| crystal | space group | system | method | remark | result | lab value |
|---|---|---|---|---|---|---|
| LaZr2Pd2 | I4/mmm | - | DFT (r2SCAN) | - | density of states within about 0.2 eV of the Fermi level 0.735 states/eV per atom | - |
| PtPd3Ni2Si3 | Amm2 | +0.75% biaxial strain in the (001) plane | DFT (r2SCAN) | - | density of states within about 0.2 eV of the Fermi level 0.235 states/eV per atom; energy relative to the unstrained cell 0.953 meV/atom; mean in-plane stress, positive in tension 1.609 GPa | - |
| Sc2PtCu2 | I4/mmm | - | r²SCAN+rVV10 | - | density of states within about 0.2 eV of the Fermi level 0.352 states/eV per atom | - |
| Fe3Ir | P6_3/mmc | +3% (0001) biaxial strain | DFT (r2SCAN) | - | density of states within about 0.2 eV of the Fermi level 1.300 states/eV per atom; mean in-plane stress, positive in tension 17.54 GPa | - |
| Ta2SnS4Se2 | P3m1 | - | BEEF-vdW | - | density of states within about 0.2 eV of the Fermi level 0.798 states/eV per atom | - |
| Mn2CrSe4 | P-42m | - | rev-vdW-DF2+SOC | doubtful: the run may have ended in a false, metastable or unconverged electronic or spin state | density of states within about 0.2 eV of the Fermi level 1.121 states/eV per atom; largest spin moment on one atom 3.539 μB; largest orbital moment on one atom, in size 0.036 μB | - |
| Cd3SbBr3 | Pm-3m | -1.2% (111) biaxial strain | DFT (r2SCAN) | - | density of states within about 0.2 eV of the Fermi level 0.119 states/eV per atom; energy relative to the unstrained cell 1.922 meV/atom; mean in-plane stress, positive in tension -0.794 GPa | - |
| MoRh | P4/mmm | -1.6% biaxial strain in the (001) plane | MN12-SX | - | density of states within about 0.2 eV of the Fermi level 0.369 states/eV per atom; mean Fermi velocity 10.02 10⁵ m/s | - |
| PbTe3 | P4/nmm | - | MS2 | - | density of states within about 0.2 eV of the Fermi level 0.491 states/eV per atom | - |
| NiAg | Pmma | - | HISS | doubtful: the cell isn't fully relaxed | density of states within about 0.2 eV of the Fermi level 0.263 states/eV per atom; spin polarisation near the Fermi level -3.35 %; largest spin moment on one atom 1.017 μB | - |
| SrPd5Ge2 | Immm | +1.2% (001) biaxial strain | DFT (r2SCAN) | - | density of states within about 0.2 eV of the Fermi level 0.411 states/eV per atom; energy relative to the unstrained cell 2.741 meV/atom; mean in-plane stress, positive in tension 2.068 GPa | - |
| CaMn2Sb2 | P-3m1 | - | N12 | not the ground state | density of states within about 0.2 eV of the Fermi level 0.829 states/eV per atom; spin polarisation near the Fermi level -1.59 %; largest spin moment on one atom 2.391 μB | ordered moment = 2.8 μB (trigonal CaAl2Si2-type, for Mn, neutron diffraction) |